Calculated properties

formula; space group; system; expt.; functional; remark; result
Lu24Cu7CoO48; P-1, No. 2; -; -; r2SCAN+U; the magnetic order is undecided; "max. atomic moment 1.79 Bohr magnetons; net magnetization 0.02 T; E(lowest non-FM order) − E(FM) 0.0 meV per magnetic atom"
KSO2Br; Pmmn, No. 59; -; -; r2SCAN+rVV10; -; E_f -1.47 eV atom⁻¹
defect chalcopyrite ZnGa2S4; I-4; -; -; HSE06+D3; -; calculated Eg 3.69 eV
LaCuSb2; P4/nmm; -; band gap = 0 eV (a metal, no gap); r2SCAN; -; calculated Eg 0.00 eV
Y3BiO6; R-3, No. 148; -; -; r2SCANh; -; net magnetic moment μ 0.00 μB per atom
Cu3POSe3; Cm, No. 8; -; -; HSE06; -; volume per atom 19.4 Å³ per atom
Ag2ZnScF7; Imm2, No. 44; -; -; r2SCAN; -; calculated Eg 2.38 eV
ordered HgSn0.5Si0.5P2(102) surface; I-4, No. 82; -; -; r2SCAN+rVV10; -; surface formation energy 0.83 J/m²
K2NiF4-type dibarium stannate; -; -; -; r2SCAN; -; "single-particle level of the hole polaron measured from the VBM 1.42 eV; hole self-trapping energy 0.441 eV"
rhodium diarsenide; P21/c, No. 14; -; -; r2SCAN+rVV10; -; E_f -0.59 eV atom⁻¹
AlI3Cl6; P-1, No. 2; -; -; PBE0; -; Eg^PBE0 3.21 eV
Th5Pd2(100) surface; C2/c, No. 15; -; -; r2SCAN; -; surface formation energy 1.25 J/m²
Fe5Sn; C2/m, No. 12; -; -; r2SCAN; -; "mass per unit volume 8.40 g/cm³; E_compound − E_competing phases 35 meV/atom; cohesive energy 4.40 eV atom⁻¹; D(EF) 0.47 per eV per atom"
ordered Al2CTe0.0625Se0.4375S0.5; I-4, No. 82; -; -; r2SCANh; -; "calculated E_gap with SO coupling 2.24 eV; mass per unit volume 3.25 g/cm³; E_compound − E_competing phases 22 meV/atom"
TiGa4C4; P-3m1, No. 164; -; -; PBEsol; -; "mass per unit volume 5.95 g/cm³; E_compound − E_competing phases 446 meV/atom; D(EF) 0.15 per eV per atom"
diarsenic trioxide; P21, No. 4; -; -; r2SCAN+D4; -; net magnetic moment μ 0.00 μB per atom
zinc-blende carborundum; -; Fe dopant on a Si site; -; the study of a defect (r2SCAN, against HSE06's band edges); -; E_form (mid-gap Fermi level, growth conditions favoring the defect) 3.25 eV
NaGeSbTe3; Cm; -; Ge0.5Na0.5Sb0.5Te1.5 (alloy, cubic, Fm-3m): density = 5.64 g/cm³ (X-ray density, metastable, quenched); r2SCAN+rVV10; -; "mass per unit volume 5.54 g/cm³; E_compound − E_competing phases 29 meV/atom; cohesive energy 2.92 eV atom⁻¹"
W31In(331) surface; Fm-3m, No. 225; -; -; r2SCAN; -; surface formation energy 3.58 J/m²
CaLaFeWO6; P1, No. 1; -; -; r2SCAN+U; -; E_f -2.76 eV atom⁻¹
ordered Ag2Ge0.875Si0.125O3; P1, No. 1; -; -; a calculation of effective masses (r2SCAN on HSE06's structure, without spin-orbit coupling); -; depth of the highest opposite-spin valence state below the valence band maximum 0.00 eV
A15 triniobium aluminide; -; -; -; r2SCAN; -; "elongation of the equilibrium morphology 1; flatness of the Wulff construction 1; Wulff-averaged surface energy 2.146 J/m²; E_f of a 5 nm nanoparticle 0.062 eV atom⁻¹; equilibrium morphology sphericity 0.98"
AgZnGaSe3; I-42d, No. 122; -; -; HSE06 with spin-orbit coupling; -; calculated Eg 1.50 eV
zinc telluride; P63mc, No. 186; -; ZnTe (F-43m): shear modulus = 23.5 GPa, Young's modulus = 61.1 GPa; r2SCAN+rVV10; -; "elastic shear modulus 25 GPa; Young's modulus E 65 GPa"
CuHg2AlS4(101) surface; I-4, No. 82; -; -; r2SCAN; perhaps lowered by a distortion; surface formation energy 0.48 J/m²
WNiP; P-62m, No. 189; -; -; OFR2; -; E_f -0.33 eV atom⁻¹
Y16C7BiS8; P-1, No. 2; -; -; HSE06; -; "mass per unit volume 5.17 g/cm³; E_compound − E_competing phases 69 meV/atom"
La3Pd4Ga7(100) surface; C2/m, No. 12; -; -; r2SCAN; -; surface formation energy 1.08 J/m²
ZrRh2Cu; P4/mmm, No. 123; -; -; r2SCAN, from the Fermi surface; -; mean plasma frequency 4.35 eV
HfGeTe3; Pnma, No. 62; -; -; r2SCANh; -; "calculated direct band gap 0.75 eV; calculated E_gap with SO coupling 0.56 eV; mass per unit volume 6.29 g/cm³; E_compound − E_competing phases 26 meV/atom"
LaNiO3; Pnma; (010) surface, slab: large; -; r2SCAN; -; energy of hydrogen adsorption with the regularized-restored SCAN (r²SCAN) functional -2.319 eV
ordered TiGe0.25Si0.75; P21/m, No. 11; -; -; the RPA on formation and cohesion (on r2SCAN's orbitals); from hcp Ti; random-phase-approximation (RPA) formation energy -0.66 eV atom⁻¹